According to PBE, the (110) surface of chalcopyrite AgGaSe2 (I-42d) (6.3 Å film) has an ionization energy of 5.71 eV.

At the LDA level, lead(II) selenide (Cmcm) shows an atomic volume of 26.6 Å³/atom. In experiments on PbSe (Fm-3m), the volume is 28.67 Å³/atom (298 K, diffraction).